Computed values

| Formula | Space group | Case | Method | Remark | Result | experimental value |
|---|---|---|---|---|---|---|
| HfPtSi | F-43m | +2% biaxial strain in the (110) plane | PBE0@PBE | - | theoretical minimum direct band gap 2.994 eV | - |
| MnPO3 | #12 | - | DFT-HSE06 | - | theoretical minimum direct band gap 5.150 eV; maximum local spin moment 4.564 μ_B | - |
| GaAlO3 | Cm | +1.5% biaxial strain in the (001) plane | HSE06@PBE | - | theoretical minimum direct band gap 4.932 eV | GaAlO3 (alloy, R-3c): band gap = 6.45 eV (film, XPS energy-loss onset) |
| InGa2P3 | Cm | +0.75% uniaxial strain along [100] | DFT-r2SCAN | - | theoretical minimum direct band gap 1.517 eV | - |
| TiHfPb2O6 | #99 | - | PBEsol0 | - | theoretical minimum direct band gap 4.810 eV | - |
| ordered Sn0.125Ge0.125Si0.75 | #160 | biaxially strained by +3.6% in the (0001) plane, cell otherwise fixed | B3PW91 | doubtful: the step to a band edge, which was taken from another method's bands, may not hold here | theoretical minimum direct band gap 1.030 eV | - |
| In6P5As | #6 | +3% biaxial strain parallel to (001) | PBEsol+D3(BJ) | doubtful: the gap is so narrow that the bands may be crossed or inverted | theoretical minimum direct band gap 0.158 eV | - |
| strontium lanthanum gallate | #107 | biaxially strained by +1.5% in the (110) plane, cell otherwise fixed | DFT-PBEsol | - | theoretical minimum direct band gap 3.462 eV | - |
| AgSbSeTe | #156 | biaxially strained by +2% in the (0001) plane, cell otherwise fixed | SCAN | doubtful: the gap is so narrow that the bands may be crossed or inverted | theoretical minimum direct band gap 0.425 eV | - |
| sphalerite zinc monoselenide | - | uniaxial strain ∥ [111]: +2% | DFT-PBEsol | - | theoretical minimum direct band gap 1.133 eV | unstrained ZnSe (F-43m): band gap = 2.7 eV (bulk) |
| ordered W0.25Mo0.75S2 | #44 | biaxially strained by +2% in the (010) plane, cell otherwise fixed | PBE+D3(BJ) | - | theoretical minimum direct band gap 1.277 eV | - |
| TaBiSn2O6 | #25 | - | r²SCAN+rVV10 | - | theoretical minimum direct band gap 1.955 eV | - |
| ordered Ge0.5Si0.5C | #187 | - | GW (G₀W₀@PBE) | - | theoretical minimum direct band gap 2.133 eV | - |
| chalcopyrite CGSe | #122 | pressure: 6 GPa | DFT-HSE06 | - | theoretical minimum direct band gap 1.633 eV | CuGaSe2 (chalcopyrite, I-42d) at ambient pressure: band gap = 1.63 eV (298 K, one of two listed values) |
| InSc2N3 | #164 | +3% biaxial strain parallel to (0001) | DFT (LDA) | - | theoretical minimum direct band gap 2.147 eV | - |
| orthorhombic perovskite barium titanium oxide | - | - | r²SCANh | - | theoretical minimum direct band gap 3.768 eV | BaTiO3 (tetragonal, P4mm): smallest direct gap = 3.13 eV (single crystal, 298 K, from k^2 extrapolation, optical absorption edge) |